Calculations on V₂Zr [P6/mmm, No. 191] with SevenNet-l3i5 (machine-learned potential) (remark: doubtful: it relaxed to a cell whose proportions differ from the given one's by over 8%) yield an atomic volume of 17.4 A^3/atom. Experimentally, V2Zr (Fd-3m) has a volume of 17.15 Å³/atom (diffraction).

Calculations on ZnAg₂Ti₄Mg [R3̄m, No. 166] with vdW-DF2 yield a density of states within about 0.2 eV of the Fermi energy of 1.096 states/eV per atom, a degree of spin polarisation around EF of -24.39 % and a maximum spin magnetic moment on a single atom of 0.836 μ_B.

Calculations on ReZr2S2Se4 [P3m1] with r2SCAN+rVV10 yield a theoretical density of 5.864 g/cm³, a mean nearest-neighbor separation of 2.599 angstrom, a length of lattice vector a of 3.534 angstrom, a unit cell dimension c of 19.61 angstrom and a Zr-site bond length averaged over the 6 nearest neighbours of 2.669 angstrom.

Calculations on Cu2PbAs2 [I-42d] with PBEsol yield a reflectance (589 nm) of 47.25 %, a real refractive index (589 nm) of 2.754, an extinction coefficient κ (λ = 589 nm) of 2.606, a real refractive index (193 nm) of 1.090 and an extinction coefficient κ (λ = 193 nm) of 2.127.

With PBEsol, we obtain for Au₂SrB₂ [Fddd, No. 70] an atomic volume of 16.7 A^3/atom.

With SCAN+rVV10, we obtain for Ru5NiSi6 [C2/m] a density of states within about 0.4 eV of the Fermi energy of 0.408 states/eV per atom.

Calculations on AgScMg₂ [I4/mmm, No. 139] with PET-OMat-S (machine-learned potential) yield a ΔEf of -0.16 eV/atom.

Calculations on Nb4Ru5Pt [C2/m] with r2SCAN+rVV10 yield an atomic volume of 15.4 A^3/atom.

With SevenNet-0 (machine-learned potential), we obtain for Ni₉TiZrY [R3m, No. 160] (+1% biaxial strain parallel to (0001)) a strain energy of 2.134 meV atom⁻¹ and an avg. in-plane stress (+ = tension) of 2.508 GPa.

With LDA, we obtain for In₄Se₃S₂ [C2/m, No. 12] (remark: doubtful: it includes the strain energy of another functional's geometry) a ΔEf of -0.52 eV/atom.

With r²SCAN, we obtain for In₂Ti₅N₃ [R3̄m, No. 166] an atomic volume of 13.4 A^3/atom.

With r²SCAN, we obtain for PdZr₆Se₂ [P6̄2m, No. 189] (pressure: 5 GPa) a density of states within about 0.2 eV of the Fermi energy of 0.499 states/eV per atom.